First-principles data

Q: What does PBEsol give for pyrochlore Lu2Zr2O7?
A: The volume per atom is 12.6 Å^3/atom.

Q: What does HSE06 give for Zr6Mn2FeRh3 [Cmmm, orthorhombic]?
A: The ΔHf is -0.32 eV/atom.

Q: What does LDA give for CsAgBr2 [R-3m]?
A: The me* is 0.28 m0.

Task: estimate the PET-MAD-S 1.6 (machine-learned potential) result for SrYLiSe3 [Cmcm, orthorhombic].
Answer: ΔHf -2.08 eV/atom

Task: estimate the r2SCAN+SOC result for MgTiPt6 [P4/mmm, tetragonal].
Answer: volume per atom 15.0 Å^3/atom

Q: What does r2SCAN give for SrCu2O2 [I41/amd, tetragonal] (uniaxial strain ∥ [001]: -1%)?
A: The volume per atom is 14.7 Å^3/atom.

Q: What does PBEsol give for Ba2RuZnN [P4/mmm, tetragonal]?
A: The volume per atom is 24.1 Å^3/atom.

Task: estimate the mBEEF result for BaPdGaSi2 [I4mm, tetragonal].
Answer: density of states N(E) averaged over approximately EF ± 0.2 eV 0.308 states/eV per atom

Q: What does HSE06 give for Co2Si [Fm-3m] (+1% biaxial strain in the (001) plane) (remark: without LO-TO splitting)?
A: The highest-frequency Γ mode without LO–TO splitting is 440 cm⁻¹.

Q: What does HISS give for Cu3Au-type TaIr3 (at p = 4 GPa)?
A: The volume per atom is 14.4 Å^3/atom.
In experiments on TaIr3 (Pm-3m) at ambient pressure, the volume is 14.70 Å³/atom (diffraction).

Q: What does r2SCAN give for MnTe [Cmc21, orthorhombic] (biaxially strained by +1.2% in the (100) plane)?
A: The theoretical band gap is 1.92 eV.
When unstrained MnTe (NiAs type, P63/mmc) is measured, the band gap is 1.3 eV (bulk crystal).

Task: estimate the PBEsol+D3(BJ) result for KLi5Bi2 [P3m1] (remark: without LO-TO splitting).
Answer: highest-frequency Γ mode without LO–TO splitting 441 cm⁻¹

Q: What does OFR2 give for Sc2InSb [R-3m]?
A: The ΔHf is -0.60 eV/atom.

Task: estimate the r2SCAN result for TaWN2 [P-6, hexagonal] (remark: doubtful).
Answer: basal-plane resistivity due to electron-phonon scattering at 300 K 165.0 μΩ-cm, 300 K lattice-scattering resistivity along c 67.47 μΩ-cm, electron-phonon coupling strength λ 1.473 and mean free path le of conduction electrons at 300 K 1.386 nm

Task: estimate the PET-OMat-S (machine-learned potential) result for LiNi2Si [Fm-3m, cubic].
Answer: softest optical mode frequency at q = 0 (negative if unstable) 199.0 cm⁻¹

Q: What does r2SCAN give for AgAuAl2O4 [P-6m2, hexagonal] (at p = 10 GPa)?
A: The volume per atom is 10.5 Å^3/atom.

Task: estimate the optB86b-vdW result for LaIrCo2 [C2/m, monoclinic].
Answer: density of states N(E) averaged over approximately EF ± 0.2 eV 1.139 states/eV per atom, mean carrier speed at the Fermi energy 2.092 10⁵ m/s, spin polarization ratio near the Fermi energy -62.48 % and maximum local spin moment 0.914 μB

Q: What does AM05 give for AlGeS2 [R-3m, rhombohedral]?
A: The volume per atom is 19.5 Å^3/atom.

Q: What does rev-vdW-DF2 give for Rb2CaBrClI2 [Immm, orthorhombic]?
A: The B0 is 17 GPa.

Task: estimate the PBEsol result for Ba2PtSe [R-3m, rhombohedral].
Answer: softest optical mode frequency at q = 0 (negative if unstable) 61.95 cm⁻¹, average high-frequency dielectric constant 7.941, directionally averaged lattice thermal conductivity κL at 300 K 2.427 W/mK, κL perpendicular to c at 300 K 2.469 W/mK, phonon thermal conductivity along the c-axis at 300 K 2.343 W/mK and direction-averaged lattice contribution to the thermal conductivity at 300 K with every element isotopically pure 2.440 W/mK

Q: What does r2SCAN+D3(BJ) give for Al4Te3SeAt4 [P1, triclinic]?
A: The crystal density is 5.268 g/cm^3, the mean NN distance is 2.564 Å, the lattice constant a is 8.175 Å, the b is 8.215 Å, the cell length c is 8.546 Å and the Se–neighbour distance averaged over the 3 closest atoms is 2.472 Å.

Q: What does HISS give for HfTi2VN4 [P3m1, trigonal]?
A: The theoretical band gap is 0.00 eV.

Task: estimate the r2SCAN result for SrCaMgGa [F-43m, cubic].
Answer: volume per atom 29.5 Å^3/atom

Q: What does r2SCAN give for BaPtZnIn [R3m, rhombohedral] (uniaxial strain ∥ [0001]: -0.75%)?
A: The density of states N(E) averaged over approximately EF ± 0.2 eV is 0.447 states/eV per atom, the mean carrier speed at the Fermi energy is 5.107 10⁵ m/s, the strain energy per atom is 0.351 meV per atom and the stress along the uniaxial loading direction (positive for tension) is -0.445 GPa.

Task: estimate the r2SCAN result for CO2 [C2, monoclinic] (biaxially strained by -2% in the (001) plane).
Answer: static dielectric constant κ 5.2
In the lab, unstrained CO2 (Pa-3) shows a static permittivity of 2.12 (polycrystal, 96% dense, time-domain reflectometry).

Task: estimate the rev-vdW-DF2 result for Co3Al [Fm-3m, cubic].
Answer: density of states N(E) averaged over approximately EF ± 0.2 eV 1.229 states/eV per atom, mean carrier speed at the Fermi energy 2.068 10⁵ m/s, spin polarization ratio near the Fermi energy -63.88 % and maximum local spin moment 1.609 μB

Task: estimate the PBEsol result for SnSi4C [Imm2, orthorhombic].
Answer: softest optical mode frequency at q = 0 (negative if unstable) 81.90 cm⁻¹

Task: estimate the r2SCAN result for Mg2SeTe [P3m1].
Answer: volume per atom 29.8 Å^3/atom

Q: What does PET-OMAD-S (machine-learned potential) give for Te [P3121]?
A: The volume per atom is 31.8 Å^3/atom.
As measured, it has a volume of 34.00 Å³/atom (diffraction).

Task: estimate the OFR2 result for Sr5MgS6 [C2/m, monoclinic] (+2.4% [010] uniaxial strain, lateral dimensions fixed).
Answer: theoretical Eg (direct) 3.107 eV

Q: What does r2SCAN give for β-TeO3 (biaxially strained by +0.8% in the (10-10) plane)?
A: The theoretical Eg (direct) is 1.855 eV.

Task: estimate the PBEsol result for TaVCSi [P-3m1, trigonal] (remark: without LO-TO splitting).
Answer: highest-frequency Γ mode without LO–TO splitting 683 cm⁻¹